ZnTe in F-43m, -1.6% uniaxial strain along [111] | GGA-PBEsol (remark: without LO-TO splitting) | highest zone-center phonon: 187 cm-1 [experiment: unstrained ZnTe (zinc blende, F-43m): highest zone-centre phonon 177 cm⁻¹ (single crystal, 300 K, off-resonance Raman)]
LaNi in R-3m | r²SCAN (remark: without LO-TO splitting) | highest zone-center phonon: 238 cm-1
Ta2WNbC4 in Cmmm | MACE-MPA-0 (machine-learned potential) (remark: without LO-TO splitting) | highest zone-center phonon: 651 cm-1
SrPdZn3 in I4mm | GGA-PBEsol (remark: without LO-TO splitting) | highest zone-center phonon: 191 cm-1
GeTe2 in Pbcn | r²SCAN (remark: without LO-TO splitting) | highest zone-center phonon: 163 cm-1
TiCo2Al2 in I4/mmm, at 2 GPa | MACE-MPA-0 (machine-learned potential) (remark: doubtful: it relaxed to a cell whose proportions differ from the given one's by over 8%; without LO-TO splitting) | highest zone-center phonon: 327 cm-1
wurtzite ZnO in P63mc, +1.5% shear strain between [1-100] and [11-20] | GGA-PBEsol (remark: without LO-TO splitting) | highest zone-center phonon: 530 cm-1 [experiment: ZnO (P63mc): highest zone-centre phonon 552 cm⁻¹ (the silent B1 mode, at 10 K, by inelastic neutron scattering, on a single crystal)]
CaC2-type barium dioxide, +4.5% shear strain between [001] and [110] | GGA-PBEsol (remark: without LO-TO splitting) | highest zone-center phonon: 920 cm-1 [experiment: unstrained BaO2 (I4/mmm): highest zone-centre phonon 843 cm⁻¹ (powder, Raman)]
SrRu2O6 in P-31m, +0.75% shear strain between [1-100] and [0001] | r²SCAN (remark: without LO-TO splitting) | highest zone-center phonon: 668 cm-1 [experiment: unstrained SrRu2O6 (layered hexagonal, Ru honeycomb, P-31m): highest zone-centre phonon 632.5 cm⁻¹ (powder, 300 K, polarized Raman)]
InPS3Se in P1, +1.5% uniaxial strain along [001] | r²SCAN (remark: without LO-TO splitting) | highest zone-center phonon: 541 cm-1
Al4Pb in I4/m | MACE-MPA-0 (machine-learned potential) (remark: without LO-TO splitting) | highest zone-center phonon: 201 cm-1
M-type lutetium orthotantalate in C2/c | GGA-PBEsol (remark: without LO-TO splitting) | highest zone-center phonon: 808 cm-1
Al4N2PSb in Cm | r²SCAN (remark: without LO-TO splitting) | highest zone-center phonon: 650 cm-1
AgInSn2 in P4/mmm, +2.25% shear strain between [100] and [001] | GGA-PBEsol (remark: without LO-TO splitting) | highest zone-center phonon: 113 cm-1
barium metatantalate in P-31m, -3% biaxial strain in the (11-20) plane | r²SCAN (remark: without LO-TO splitting) | highest zone-center phonon: 785 cm-1
AuZn5 in P-62m, -1.5% biaxial strain in the (0001) plane | MACE-MPA-0 (machine-learned potential) (remark: without LO-TO splitting) | highest zone-center phonon: 156 cm-1
Na2InGaTe4 in I-4 | PET-OMAD-S (machine-learned potential) (remark: without LO-TO splitting) | highest zone-center phonon: 207 cm-1
Cu2Ga2GeO6 in C2/m, at 9 GPa | GGA-PBEsol (remark: without LO-TO splitting) | highest zone-center phonon: 745 cm-1
In2Ga3AlSb6 in P3m1 | r²SCAN (remark: without LO-TO splitting) | highest zone-center phonon: 317 cm-1
WAlS4 in Cmmm, +3.6% shear strain between [100] and [001] | MACE-MPA-0 (machine-learned potential) (remark: without LO-TO splitting) | highest zone-center phonon: 417 cm-1
Hf5In in P4/mmm | GGA-PBEsol (remark: without LO-TO splitting) | highest zone-center phonon: 147 cm-1
Bi3SbO2Te4 in Cm | MACE-MPA-0+D3(BJ) (machine-learned potential) (remark: without LO-TO splitting) | highest zone-center phonon: 529 cm-1
CaVZnF6 in P312, +1.2% biaxial strain in the (0001) plane | HSE (remark: without LO-TO splitting) | highest zone-center phonon: 438 cm-1
Cd4SSe2Te in R3m, -2% biaxial strain in the (10-10) plane | r²SCAN (remark: without LO-TO splitting) | highest zone-center phonon: 279 cm-1